Simulation summary

According to DFT-PBEsol, Ti2GeSi3 [C2221] has a modulus of elasticity in shear of 113 GPa and a modulus of elasticity of 269 GPa.

At the DFT-r2SCAN level, TaNb2B4 [Immm] shows an E_form of -0.83 eV atom⁻¹.

According to an optimally tuned hybrid with spin-orbit coupling, Zn2TaN3 [Cmc21] has a calculated electronic band gap of 3.60 eV. In experiments on Zn2TaN3 (alloy, P63mc), the band gap is 2.4 eV (film, UV-Vis absorption).

According to DFT-r2SCAN, Mn2FeGe3 [Cmmm] has a modulus of elasticity in shear of 84 GPa and a modulus of elasticity of 206 GPa.

According to r2SCAN+rVV10, tetragonal WSi2 has a magnetic moment per atom of 0.00 μB per atom.

According to DFT-HSE06, Ba8SnGe7O24 [P1] has a calculated electronic band gap of 5.09 eV.

According to DFT-r2SCAN, La2Pt6Si [R-3m] has an E_form of -0.96 eV atom⁻¹.

According to DFT-r2SCAN, chalcopyrite CuAlSe2 (110) [No. 122] (remark: on (110), next to Al and Se) has a kinetic barrier to dissociative adsorption of H2 gas with the r2SCAN meta-GGA of 1.09 eV, a final-state energy for H2 dissociation onto adjacent sites (r2SCAN) of 0.17 eV and a transition-state (TS) energy for H2 splitting at the r2SCAN level of 1.09 eV.

At the DFT-r2SCAN level, Li5Ni9P7 [No. 174] shows a bulk modulus of 136 GPa.

At the the study of a defect (r2SCAN, against HSE06's band edges) level, N at the O position (NO) in BaSr2O3 [No. 164] shows an E_f(defect) at EF = (EV + EC)/2 for the most favorable chemical potentials of 1.30 eV and a mid-gap defect formation energy minimised over sites and allowed chemical potentials of 1.30 eV.

At the DFT-r2SCAN level, Ba3ScSb3 (11-20) [No. 161] (remark: on (11−20), O next to Ba, H to Ba and Sb) shows an Ea(H2O* dissociation, r2SCAN) of 0.32 eV and a transition-state (TS) energy for H2O splitting at the r2SCAN level of -0.636 eV.

At the DFT-r2SCAN level, BeGeN2 [No. 29] shows a magnetic moment per atom of 0.00 μB per atom.

At the DFT-PBEsol level, Ba4InSbO8 [Cmmm] shows a V/N of 16.3 Å^3/atom.

According to r2SCAN+rVV10, AgHg2 [No. 139] has a volumetric mass density of 13.61 g/cm³, an atomization energy per atom of 1.50 eV atom⁻¹ and a N(EF) of 0.28 per eV per atom.

At the r2SCAN, against HSE06's band edges level, the Zn interstitial (Zn_i) in α-Mg2C3 shows a donor ionization energy ΔED from the conduction band edge of 0.68 eV and an energy separation between the deepest defect level and the nearest band edge of 1.06 eV.

According to DFT-r2SCAN, a dilute In solute in Hf5CN4 [R-3m] has a solution energy of In on the Hf site of 2.79 eV, a Hf-site substitutional solution enthalpy of In at solute saturation of 2.79 eV and a change in supercell volume on replacing one hafnium atom with indium of 2.5 Å3.

According to DFT-r2SCAN, Sr5CaO6 [No. 12] has a bulk modulus of 96 GPa.

According to DFT-r2SCAN, C11b NbSi2 [I4/mmm] has a bulk modulus of 180 GPa. Experimentally, NbSi2 (P6222) has a bulk modulus of 191.5 GPa (single crystal, resonant ultrasound spectroscopy).

According to r2SCANh, NiIrO4 [No. 65] has a calculated minimum direct band gap of 0.46 eV, a volumetric mass density of 8.54 g/cm³ and a formation energy ΔEcp relative to the most competing phases of 11 meV/atom.

At the DFT-r2SCAN level, CoCu3Al4 (001) [No. 123] shows a vacuum work function of 4.45 eV.

At the DFT-r2SCAN level, Ni4SiP [No. 62] (elements: P and Si) shows a lowest P–Si antisite pair formation energy of 0.07 eV.

According to r2SCAN+rVV10, the (01-12) surface of BaSrAu2Bi2 [P-3m1] has a surface energy per unit area of 0.69 J m⁻².

According to DFT-HSE06, NaCuO [No. 139] has a calculated minimum direct band gap of 2.82 eV.

According to r2SCAN+rVV10, K3GdI6 [No. 5] (remark: the magnetic order is undecided) has a site magnetic moment (max.) of 7.01 μ_B, a volume magnetization μ0M of 0.18 T and an energy change from FM to the most stable non-FM ordering of 0.0 meV per magnetic atom.

According to DFT-r2SCAN, defect chalcopyrite ZnGa2S4 [I-4] has a calculated minimum direct band gap of 2.93 eV.

According to DFT-r2SCAN, Sr23PtNb4O32 [No. 38] has a magnetic moment per atom of 0.03 μB per atom.

At the r2SCAN+rVV10 level, LaAgSb2 [P4/nmm] shows a magnetic moment per atom of 0.00 μB per atom.

At the DFT-HSE06 level, ordered Ba0.5Sr0.5ZrO3 [No. 123] shows a V/N of 14.4 Å^3/atom.

At the r2SCANh level, CaZn15Ge16O48 [No. 146] shows an E_form of -1.82 eV atom⁻¹.

At the DFT-r2SCAN level, HfTi4N6 [No. 12] shows an E_form of -1.77 eV atom⁻¹.

According to r2SCAN+U, CaMgFe2Ti2(PO4)6 [No. 146] has an E_form of -2.69 eV atom⁻¹.

At the DFT-PBEsol level, Na2Ti3O7 [No. 11] shows a modulus of elasticity in shear of 44 GPa and a modulus of elasticity of 116 GPa.